Computed values

We ran DFT (PBE) on L11 PtCu [R-3m] (+2% biaxial strain in the (0001) plane) (remark: doubtful) and found that its DOS near EF (about ±0.2 eV) is 0.490 states/eV per atom, its E_strained − E_unstrained is 10.53 meV atom⁻¹ and its mean in-plane stress (negative in compression) is 6.438 GPa.

We ran DFT (PBEsol) on NaCl-type calcium telluride (at 1.5 GPa) and found that its effective mass of electrons is 0.31 mₑ.

We ran DFT (PBEsol) on zinc-blende AlAs [F-43m] (-3% uniaxial strain along [111]) and found that its lattice parameter a is 5.651 Å, its crystal density is 3.754 g cm⁻³, its average nearest-neighbor distance is 2.426 Å, its minimum first-shell distance around Al is 2.426 Å, its largest Al–ligand distance in the first coordination shell is 2.454 Å and its strain averaged over the two transverse directions is 0.679 %. When unstrained AlAs (F-43m) is measured, the density is 3.72 g/cm³. When unstrained AlAs (cubic, F-43m) is measured, a = 5.66 Å (single crystal, 300 K).

When ZrWC2 [P-6m2] is calculated with PET-OMat-S (machine-learned potential), the minimum optical phonon frequency ω_min at the Γ point (imaginary modes negative) is 138.8 cm-1.

We ran PBEsol on HSE06 bands + spin-orbit coupling on 2H-SnS2 [P-3m1] (-0.75% uniaxial strain along [1-100]) and found that its one-third of the trace of the electron mobility tensor at 300 K is 88.54 cm2/V·s, its μn (∥ stress, 300 K) is 60.02 cm2/V·s, its average electron mobility perpendicular to the stress at 300 K is 102.8 cm2/V·s, its p-type carrier mobility at 300 K (orientational average) is 16.22 cm2/V·s, its longitudinal hole mobility μh (along the stress, T = 300 K) is 6.414 cm2/V·s and its average μh normal to the stress axis at 300 K is 21.13 cm2/V·s. Experimentally, unstrained SnS2 (P-3m1) has an electron mobility of 51.5 cm²/(V s) (295 K, Hall mobility, highest value in a review's table).

We ran PET-OMat-S (machine-learned potential) on Bi [Im-3m] and found that its mean atomic volume is 33 Å³ per atom. In the lab, Bi (R-3m) shows a volume of 34.99 Å³/atom (4 K, diffraction).

When calcium carbide-I is calculated with DFT (PBEsol), the mean atomic volume is 15 Å³ per atom. Experimentally, CaC2 (P-1) has a volume of 16.32 Å³/atom (diffraction).

When Heusler ScPd2Al [Fm-3m] is calculated with rSCAN, the DOS near EF (about ±0.2 eV) is 0.451 states/eV per atom and the Fermi velocity averaged over the Fermi surface is 6.686 10⁵ m/s.

We ran WC on NaNCO [R3m] (-1.2% biaxial strain in the (0001) plane) and found that its mean atomic volume is 14 Å³ per atom. Experimentally, unstrained NaNCO (R3m) has a volume of 13.93 Å³/atom (diffraction).

We ran DFT (PBEsol) on TaWNbRu [F-43m] and found that its mean atomic volume is 16 Å³ per atom.

When Pb2Si [Fm-3m] is calculated with DFT (r2SCAN), the DOS near EF (about ±0.2 eV) is 0.414 states/eV per atom and the Fermi velocity averaged over the Fermi surface is 7.771 10⁵ m/s.

We ran DFT (PBEsol) on magnesium germanium nitride (MgGeN2) [R-3m] and found that its static dielectric constant ε0 is 22.

We ran DFT (PBE) on Ta2Si [I4/mcm] and found that its formation enthalpy is -0.5 eV atom⁻¹. In the lab, Ta2Si (I4/mcm) shows a formation enthalpy of -125.6 kJ/mol (298 K).

When 3C-silver is calculated with WC, the mean atomic volume is 17 Å³ per atom. When Ag (Fm-3m) is measured, the volume is 17.06 Å³/atom (diffraction).

When rutile osmium dioxide (+2% biaxial strain in the (001) plane) is calculated with revPBE, the DOS near EF (about ±0.2 eV) is 0.573 states/eV per atom.

We ran r2SCAN+SOC on Ti2PtAl [P3m1] and found that its DOS near EF (about ±0.2 eV) is 0.715 states/eV per atom and its Fermi velocity averaged over the Fermi surface is 2.599 10⁵ m/s.